DFT (PBEsol) run on Al3PAs2 (space group P63mc), -3% uniaxial strain along [1-100], other dimensions held finished: energy relative to the unstrained cell = 8.796 meV/atom, uniaxial stress, positive in tension = -4.236 GPa
N12 run on trigonal Ba₂CaS₃ (space group P3̄m1) finished: volume = 29 Å³ per atom
HSE06 hybrid DFT run on monoclinic Ag₂Ga₂TeSe₃ (space group C2) finished: formation energy = -0.5 eV per atom
vdW-DF3-opt1 run on orthorhombic BiAsOS₂ (space group Ima2) finished: hole mass (harmonic mean over directions) = 0.736 m_e
HSE12s run on monoclinic BaMgB₂O₅ (space group C2) finished: bulk modulus = 58 GPa
HSE06 hybrid DFT run on rhombohedral Nb₂Mn₃Ge (space group R3̄m) (remark: doubtful) finished: lowest optical phonon at the zone centre (negative if imaginary) = 31.18 cm⁻¹
optB88-vdW run on monoclinic Cd₆Te₃S₂Se (space group Cm) (remark: doubtful: it includes the strain energy of another functional's geometry) finished: formation energy = -0.5 eV per atom
HSE06 hybrid DFT run on rhombohedral CaLa₂TiO₆ (space group R3̄) finished: volume = 14 Å³ per atom
optB86b-vdW run on orthorhombic Ca₃SeC₃ (space group Cmmm) finished: formation energy = -0.7 eV per atom
PET-MAD-S 1.6 (machine-learned potential) run on InGa2P3 (space group Pmm2) finished: volume = 22 Å³ per atom
r2SCAN meta-GGA run on Y2GaAlC (space group P4/mmm) finished: computed band gap = 0.0 eV
r2SCAN meta-GGA run on tetragonal Ti₂ZrN₃ (space group I4/mmm), keeping the Ti₂NbN₃ lattice finished: mean distance to the nearest neighbour = 2.069 Å, mean distance from the Zr site to its 6 nearest neighbours = 2.166 Å
r2SCAN meta-GGA run on LuTeF (space group R-3m) (remark: without LO-TO splitting) finished: highest zone-center phonon = 437 cm⁻¹
PET-OMat-S (machine-learned potential) run on 3R-InCuO₂ finished: volume = 14 Å³ per atom; vs observed: volume = 13.60 Å³/atom (diffraction)
DFT (PBEsol) run on tetragonal Zr₂RuZn (space group P4/mmm) finished: lowest optical phonon at the zone centre (negative if imaginary) = 112.5 cm⁻¹
DFT-LDA run on Pb2SO (space group Pmc21) finished: volume = 23 Å³ per atom
r2SCAN meta-GGA run on tetragonal Na₂CsNbO₄ (space group I4̄2m), biaxially strained by -3% in the (001) plane finished: strain normal to the (001) plane = 3.594 %
r2SCAN meta-GGA run on orthorhombic Al₃GaN₂AsSb (space group Pmm2) finished: mean distance from Ga to its 2 nearest neighbours = 2.650 Å
r2SCAN+D4 run on tetragonal La₃Zn (space group P4/mmm) finished: volume = 31 Å³ per atom
r2SCAN meta-GGA run on monoclinic Zr₂GaC (space group C2/m) finished: density of states within about 0.4 eV of the Fermi level = 0.345 states/eV per atom
DFT (PBEsol) run on tetragonal Sc₃CoIn₂ (space group P4/mmm), biaxially strained by +1.2% in the (110) plane finished: magnetic moment = 0.1 μB per atom
PET-OMat-S+D3(BJ) (machine-learned potential) run on monoclinic In₄NSbPAs (space group Cm) finished: lowest optical phonon at the zone centre (negative if imaginary) = 35.41 cm⁻¹
HSE06 hybrid DFT run on tetragonal CaYSb (space group P4/nmm) finished: computed band gap = 0.0 eV
r2SCAN meta-GGA run on monoclinic Cs₂Li₂SnO₄ (space group C2/m) finished: density = 5.658 g/cm³, mean distance to the nearest neighbour = 2.198 Å, lattice constant a = 12.43 Å, lattice constant b = 3.416 Å, lattice constant c = 6.745 Å, β of the conventional cell = 108.6 °
PBEsol+D3(BJ) run on cubic CH₄ (space group I4̄3m) finished: computed band gap = 7.7 eV
PET-OMAD-S+D3(BJ) (machine-learned potential) run on cubic Sc₅AuS₈ (space group F4̄3m) finished: shear modulus (Hill average) = 5.97 GPa, Young's modulus (Hill average) = 17.47 GPa, elastic constant C11 = 89.99 GPa, elastic constant C12 = 76.42 GPa, elastic constant C44 = 5.48 GPa, Poisson's ratio (Hill average) = 0.464
DFT (PBEsol) run on monoclinic YScInN₃ (space group P2/m) finished: volume = 13 Å³ per atom
r2SCAN meta-GGA run on orthorhombic Co₆Zn₃Si₂Ge (space group Cmmm) finished: density of states within about 0.4 eV of the Fermi level = 0.539 states/eV per atom, highest zone-centre vibration of the computed cell = 377.8 cm⁻¹, energy of mixing from Co2ZnSi and Co2ZnGe in the P4/mmm structure = 10.78 meV/atom
evGW@r2SCAN run on trigonal KLi₂LaP₂ (space group P3̄m1) finished: computed smallest direct gap = 2.529 eV
PET-MAD-S 1.6 (machine-learned potential) run on Cd7HgTe8 (space group P3m1) (remark: without LO-TO splitting) finished: highest zone-center phonon = 158 cm⁻¹
DFT (PBEsol) run on LaY3Ag2 (space group P4/mmm) (remark: doubtful) finished: Drude plasma energy (along c) = 3.019 eV
r2SCAN meta-GGA run on trigonal Ti₃V₃Al₂C₄ (space group P3̄m1), keeping the Ti₃Ta₃Al₂C₄ lattice finished: density of states within about 0.4 eV of the Fermi level = 0.457 states/eV per atom